HgK2Se4Sn (I-42m) was studied in DFT-HSE06, where its magnetization M equals 0.00 μ_B/atom. Within Boltzmann equation in r2SCAN+rVV10, with Hg's mass set to 112.4, HgMg2Se3 (Cc) (temperature: 300, mass of: Hg, mass: 112.4) is found to have a four-phonon contribution to the total scattering rate of heat-carrying phonons at 300 K with one element's mass modified (BTE, r2SCAN) of 28.0 %, a phonon mean free path at 50% cumulative lattice thermal conductivity at 300 K (BTE, r2SCAN, one element's mass changed) of 44.2 nm, a κ_L along a at 300 K (BTE, r2SCAN, one element's mass modified) of 1.66 W/m-K, a b-direction κ_ph at 300 K from the Peierls–Boltzmann equation at the r²SCAN level, with one element assigned a different atomic mass of 1.47 W/m-K and a κ_L along c at 300 K (r2SCAN BTE, mass of one atomic species changed) of 1.80 W/m-K. Within AMSET without the carriers' screening of phonons (r2SCAN's bands fitted to HSE06's, with spin-orbit coupling), ordered Mg0.4Hg0.2Zn0.4Se (C2) (temperature: 900, bands: hse06, carriers: electrons, doping: 19) is found to have a thermoelectric power from AMSET for 10¹⁹ electrons/cm³ at 900 K of -223 μV K⁻¹, a maximum n-type power factor at 900 K (AMSET) of 3.7 μW/(cm K²), a (S²σ)_max along the best-performing axis (n-type, T = 900 K, AMSET) of 3.8 μW/(cm K²), an AMSET n-type PF_best/PF_worst at 900 K and the optimal doping for the best axis of 1.0 and a maximum figure of merit zT under electron doping at 900 K using an assumed lattice thermal conductivity of 0.27. Within DFT-r2SCAN, B3CoW3 (Cmcm) is found to have a V/N of 10.2 Å3/atom. When it is measured, the volume is 10.24 Å³/atom (diffraction). The (11-23) surface of Ca4ZnSe5 (R3m) was studied in r2SCAN+rVV10, where its surface energy σ equals 0.54 J/m2. Within DFT-r2SCAN, Cu2Fe3S10 (P1) is found to have a formation energy per atom of -0.34 eV/atom. AuCrTe2 (R3m) was studied in DFT-r2SCAN, where its modulus of rigidity (G) equals 20 GPa and its tensile modulus equals 55 GPa. NiWO4 (P2/c) was studied in Boltzmann equation in the hybrid HSE06 (remark: without scattering by spins), where its ratio of largest to smallest principal lattice thermal conductivity at 300 K from the phonon Boltzmann equation at the HSE06 level equals 1.85, its LTC in the most thermally resistive direction at 300 K from the phonon Boltzmann equation at the HSE06 level equals 5.68 W/m-K, its average κ_L at 300 K (HSE06, BTE) equals 7.77 W/m-K and its directionally averaged HSE06 κ_L at 300 K with 20 nm grains equals 3.48 W/m-K. Within DFT-r2SCAN, Ga3LiMg3 (C2/m) is found to have a modulus of rigidity (G) of 28 GPa and a tensile modulus of 71 GPa. Within r2SCAN+U, Fe14O15 (P-1) is found to have a V/N of 10.3 Å3/atom. Al12CdO19 (P63/mmc) was studied in DFT-HSE06, where its calculated band gap E_g equals 3.80 eV. Tm2S3 (thulium(III) sulfide) (Pnma) was studied in r2SCAN+rVV10, where its V/N equals 20.3 Å3/atom. In the lab, Tm2S3 (R-3c) shows a volume of 24.11 Å³/atom (diffraction). Within DFT-r2SCAN, Sr2La2MgSn3O12 (P1) is found to have a formation energy per atom of -2.77 eV/atom. Within HSE06+D3, BeMgP4Sn2 (I-4) is found to have a V/N of 21.3 Å3/atom. Within Boltzmann equation in PET-MAD, on a structure that the potential relaxed and DFT didn't, ZnF2 (zinc fluoride) (P42/mnm) (temperature: 300, grain: 20) is found to have an orientationally averaged lattice thermal conductivity κ_lat with grain-boundary scattering (d = 20 nm, T = 300 K, ML potential, BTE) of 4.50 W/m-K. GeSc4Se3 (C2/m) was studied in DFT-r2SCAN, where its V/N equals 20.6 Å3/atom. Al2GeTe (I-42d) (temperature: 300, mass of: Te, mass: 72.6) was studied in Boltzmann equation in r2SCAN, with Te's mass set to 72.6, where its relative coherence contribution to the lattice thermal conductivity at 300 K (BTE, r2SCAN, one element's mass changed) equals 1.00 %, its four-phonon contribution to the total scattering rate of heat-carrying phonons at 300 K with one element's mass modified (BTE, r2SCAN) equals 10.0 %, its phonon mean free path at 50% cumulative lattice thermal conductivity at 300 K (BTE, r2SCAN, one element's mass changed) equals 362.6 nm, its κ_L along a at 300 K (BTE, r2SCAN, one element's mass modified) equals 24.65 W/m-K, its b-direction κ_ph at 300 K from the Peierls–Boltzmann equation at the r²SCAN level, with one element assigned a different atomic mass equals 24.65 W/m-K and its κ_L along c at 300 K (r2SCAN BTE, mass of one atomic species changed) equals 22.75 W/m-K. La3N2Sb (P21/m) was studied in DFT-HSE06, where its calculated band gap E_g equals 1.39 eV. Within DFT-r2SCAN, CdMg2Se3 (Cmc21) (temperature: 300) is found to have a lattice thermal conductivity κ_L in the c direction at 300 K from the phonon BTE with the r2SCAN functional of 6.68 W/m-K. BBi2O5 (Cmc21) was studied in r2SCAN+rVV10, where its V/N equals 12.6 Å3/atom. Within r2SCAN+rVV10, Zn5Se4S (P3m1) is found to have a formation energy per atom of -0.85 eV/atom. Within r2SCAN+rVV10, SnTa2O6 (C2/c) is found to have a V/N of 12.8 Å3/atom. Experiment gives SnTa2O6 (Cc) a volume of 12.85 Å³/atom (diffraction). the ilmenite cadmium titanate (10-17) surface (R-3) was studied in r2SCAN+rVV10, where its surface energy σ equals 1.11 J/m2. Zr15VO32 (P1) was studied in HSE06, on the structure from r2SCAN+U, of the electrons alone, at long wavelengths, where its birefringence Δn equals 0.067 and its n equals 2.140.